Computed values

DFT (LDA) run on K2N2Cl in C2/m, monoclinic, ε_[100] = +2.25%, uniaxial finished: volume = 21.1 Å³ per atom
DFT (LDA) run on ordered MgGeSe1.5Te1.5 in Cm, monoclinic, under biaxial strain of +2% in the (001) plane, other dimensions fixed finished: density of states within about 0.2 eV of the Fermi level = 0.134 states/eV per atom
DFT-r2SCAN run on CaRh3Si2 in P6/mmm, hexagonal finished: energy of formation = -0.96 eV per atom
WC run on CaCrRh2 in P4/mmm, tetragonal finished: density of states within about 0.2 eV of the Fermi level = 0.793 states/eV per atom, mean Fermi velocity = 3.153 10⁵ m/s, spin polarisation near the Fermi level = 35.79 %, largest spin moment on one atom = 1.814 μB
HSE12 run on Sr2ZnPAs in Cmc21, at 4 GPa finished: onset of strong absorption (10 per μm) = 2.695 eV, reflectance at 589 nm = 28.82 %, refractive index at 589 nm = 3.312, extinction coefficient at 589 nm = 0.144, refractive index at 193 nm = 1.764, extinction coefficient at 193 nm = 2.053
DFT (LDA) run on C18H10Cl2 in P-1, triclinic (remark: doubtful) finished: mean electron mass = 5.21 electron masses
DFT-r2SCAN run on Ba3V2O6 in I4/mmm, tetragonal finished: volume = 15.3 Å³ per atom
r²SCAN+D3(BJ) run on C17H15NO4 in P1, at 1.5 GPa finished: volume = 8.5 Å³ per atom [experiment: C17H15NO4 (P1) at ambient pressure: volume = 10.02 Å³/atom (293 K, diffraction)]
MACE-MPA-0+D3(BJ) (machine-learned potential) run on C6H9BrN2Se2 in C2/c finished: lowest optical phonon at the zone centre (negative if imaginary) = 21.36 cm⁻¹
DFT-r2SCAN run on CdCo7O8 in P3m1, trigonal (remark: not the ground state) finished: density = 5.538 g/cm³, mean distance to the nearest neighbour = 1.973 Å, lattice constant a = 3.271 Å, lattice constant c = 21.13 Å, mean distance from the Co site to its 4 nearest neighbours = 1.974 Å
DFT-r2SCAN run on TlSe-type In0.5Ga0.5Se, ε_[110] = +0.8%, uniaxial finished: mean transverse strain = -0.198 %
DFT-HSE06 run on Ag4SnBi in F-43m, cubic finished: bulk modulus = 70 GPa